Simulation summary

Formula  Space group  System  Theory  V/N [Å^3/atom]  expt.
C5Ti4W  R-3m  -  GFN1-xTB (tight binding)  9.5  -
cubic perovskite CsI3Sn  -  -  SevenNet-l3i5 (machine-learned potential)  49.7  CsI3Sn (Pnma): volume = 43.59 Å³/atom (300 K, diffraction)
Ag5CuSn2  Pmm2  ε_[100] = -1.5%, uniaxial  PBE  18.8  -
In5LaRh  P4/mmm  -  PET-OMat-S (machine-learned potential)  24.7  -